Computed values

With r2SCAN+rVV10, we obtain for monoclinic Rb2CeBr6 [C2/c] (without spin polarization) a computed band gap of 0.8 eV.

In experiments on LiBeN (P21/c), the volume is 8.58 Å³/atom (diffraction). Calculations on orthorhombic LiBeN [Pnma] with r²SCAN yield a mean atomic volume of 9 Å^3/atom.

In experiments on KWSbO6 (pyrochlore-related, Fd-3m), the density is 5.4886 g/cm³ (powder, calculated from X-ray cell). With r²SCAN, we obtain for KWSbO6 [F-43m] a volumetric mass density of 6.28 g/cm³ and an E_coh of 5.11 eV/atom.

Calculations on cubic MgRhGa2 [Fm-3m] with GGA-PBE yield a magnetic moment per atom of 0.0 μB per atom.

Calculations on monoclinic LiLuW2O8 [P2/c] with r²SCAN yield a magnetic moment per atom of 0.0 μB per atom.

Calculations on orthorhombic CaRe2O6 [Pmc21] with r²SCAN (remark: the magnetic order is undecided) yield a magnetic moment per atom of 0.0 μB per atom.

With HSE, we obtain for cubic ordered CsIn0.5Ga0.5Br3 [Fm-3m] a computed band gap of 1.3 eV.

With r²SCAN, we obtain for Ra3Pr2O6 [R3] a ΔE_f of -3.0 eV/atom.

With r²SCAN, we obtain for rhombohedral BaCo2(PO4)2 [R-3] a volumetric mass density of 4.68 g/cm³ and an E_coh of 5.49 eV/atom.

With r²SCAN, we obtain for Th3NbAlSn4 [Cmcm] a volumetric mass density of 9.10 g/cm³, an E_coh of 5.03 eV/atom and a N(E_F) of 0.513 per eV per atom.

Calculations on trigonal FeCoSi [P3m1] with r2SCAN+rVV10 yield a maximum local magnetic moment of 2.88 μB, a saturation magnetization of 1.10 T, an absolute value of the spin polarization at E_F of 100 % and a magnetic energy difference ΔE = E_other − E_FM (lowest-energy other order) of 59 meV per magnetic atom.

Calculations on tetragonal CaIr4Be2Zn2 [I4/mmm] with r²SCAN yield a ΔE_f of -0.3 eV/atom.

Calculations on orthorhombic CsCuS2 [Immm] with r²SCAN yield a S p character at E_F of 73 %.

With r²SCAN, we obtain for tetragonal Mn2Zn4As2Te3 [I-4m2] a maximum local magnetic moment of 4.03 μB, a saturation magnetization of 0.00 T and a magnetic energy difference ΔE = E_other − E_FM (lowest-energy other order) of -415 meV per magnetic atom.

Calculations on hexagonal La3BeScS7 [P63] with HSE yield a computed minimum vertical gap between the valence and conduction bands of 2.03 eV, a volumetric mass density of 4.18 g/cm³ and a signed distance to the hull of all other phases (positive above) of 59 meV/atom.

Calculations on tetragonal Ag3VO4 [I-42m] with r2SCAN+U yield a ΔE_f of -1.2 eV/atom.